First-principles data

- Ta2Se3 in P21/m: HISS volume 20 Å³/atom
- Sr$_{3}$Ga$_{2}$Cu$_{2}$O$_{5}$Se$_{2}$ in No. 139, +1% uniaxial strain along [100]: DFT (PBEsol) volume 15 Å³/atom
- carbon dioxide in No. 136: SevenNet-l3i5+D3(BJ) (machine-learned potential) volume 14 Å³/atom [experimental value: CO2 (Pa-3): volume 14.82 Å³/atom (150 K, diffraction)]
- Pb$_{3}$SnSe$_{3}$Te in No. 38, -1% biaxial strain in the (001) plane: PET-MAD-S 1.6 (machine-learned potential) volume 30 Å³/atom
- Ge$_{2}$Sn$_{3}$C$_{3}$ in No. 6: DFT (r2SCAN) density of states within about 0.2 eV of the Fermi level 0.043 states/eV per atom
- Sc$_{2}$BiSbO$_{8}$ in No. 65: SevenNet-0 (machine-learned potential) volume 13 Å³/atom
- Ca$_{2}$MoO$_{5}$ in No. 5, -1.5% biaxial strain in the (001) plane: hybrid DFT (HSE06) volume 15 Å³/atom
- Pd$_{3}$Cu$_{3}$Au$_{2}$ in No. 65, +2% biaxial strain in the (001) plane: EAM (force field) volume 14 Å³/atom
- C2CuN2Se2 in C2/m, at 0.5 GPa: HSE06+D3(BJ) (remark: doubtful) largest spin moment on one atom 0.383 μB
- Hf$_{5}$Zn$_{3}$ in No. 123, -3% biaxial strain in the (001) plane, other dimensions held: DFT (PBEsol) (remark: doubtful) energy relative to the unstrained cell 29.36 meV/atom
- Bi3Sb2Se in Immm: DFT (LDA) (remark: doubtful: it includes the strain energy of another functional's geometry) formation energy 0.0 eV/atom
- γ-molybdenum monocarbide in No. 187: PET-OMAD-S (machine-learned potential) volume 10 Å³/atom